Computed values

Q: What does r2SCAN give for reidite (ZrSiO4) (space group I41/a) (at 10 GPa)?
A: The cell volume per atom is 9.5 Å^3/atom.
Experimentally, ZrSiO4 (I41/a) at ambient pressure has a volume of 10.09 Å³/atom (diffraction).